DFT results

MACE-MPA-0 (machine-learned potential) run on O8 Sr2 Zr3 (space group C2/m) finished: volume = 15.9 Å³ per atom
DFT-PBEsol run on Cs3 F1 H2 (space group Immm), +1.5% isotropic strain within the (001) plane finished: volume = 29.4 Å³ per atom
DFT-PBEsol run on Ca1 N2 Zr1 (space group R-3m), under 12 GPa pressure finished: volume = 12.2 Å³ per atom
AM05 run on Br4 Cl2 Cs1 Hf1 Li1 (space group C2) finished: volume = 36.4 Å³ per atom
DFT-PBEsol run on Ni1 Rh1 Ti2 (space group P4/mmm) finished: volume = 13.8 Å³ per atom
DFT-PBEsol run on HgTe (mercury telluride) (space group P6_3/mmc) finished: volume = 27.6 Å³ per atom; vs experiment: HgTe (F-43m): volume = 34.01 Å³/atom (diffraction)
PET-OMat-S (machine-learned potential) run on NbMo7 (space group I4/mmm) finished: volume = 16.1 Å³ per atom
DFT-HSE06 run on rock-salt GaP (space group Fm-3m) finished: volume = 16.7 Å³ per atom; vs experiment: GaP (F-43m): volume = 20.24 Å³/atom (diffraction)
HSE12s+SOC run on Au5 Ca1 Zn1 (space group I-4m2) finished: volume = 19.0 Å³ per atom
SCAN run on ordered TiGe0.5Si0.5 (space group Amm2) finished: volume = 17.2 Å³ per atom
PET-OMat-S (machine-learned potential) run on ScTi3Sb2P2 (space group P3m1) finished: volume = 18.9 Å³ per atom
MACE-MPA-0 (machine-learned potential) run on CdMgZnSSe2 (space group Cc), -0.75% uniaxial strain along [010] finished: volume = 25.5 Å³ per atom
PET-OMat-S (machine-learned potential) run on Co4 Ge1 Mn3 (space group I4/mmm), -0.8% isotropic strain within the (100) plane finished: volume = 11.5 Å³ per atom
r2SCAN+rVV10 run on Ag1 Ir2 Sc3 (space group Cmmm) finished: volume = 17.3 Å³ per atom
MACE-MPA-0 (machine-learned potential) run on Bi2 K2 O5 (space group P1) finished: volume = 21.1 Å³ per atom
PBEsol+D3(BJ) run on Ag1 Cl4 Cs5 (space group I4/mmm), -0.8% uniaxial strain parallel to [001] finished: volume = 39.8 Å³ per atom
DFT-PBEsol run on Co1 Ni3 (space group R-3m) finished: volume = 10.4 Å³ per atom
DFT-PBEsol run on Li3 Sb1 Te4 (space group I-42m) finished: volume = 31.2 Å³ per atom
DFT-r2SCAN run on Co2GaGe (space group Fm-3m) finished: volume = 11.8 Å³ per atom
DFT-HSE06 run on As2 Rh1 Ru1 Sr1 (space group I-4m2) finished: volume = 19.8 Å³ per atom
HISS run on Ti4RhAu7 (space group C2/m) finished: volume = 17.0 Å³ per atom
PET-OMAD-S (machine-learned potential) run on Ca6Mg2O (space group Fm-3m) finished: volume = 28.9 Å³ per atom
DFT-HSE06 run on Ba1 Cd1 Se2 (space group P6_3/mmc) finished: volume = 28.8 Å³ per atom
DFT-HSE06 run on Ca2Os2Ge2C (space group C2/m) finished: volume = 18.1 Å³ per atom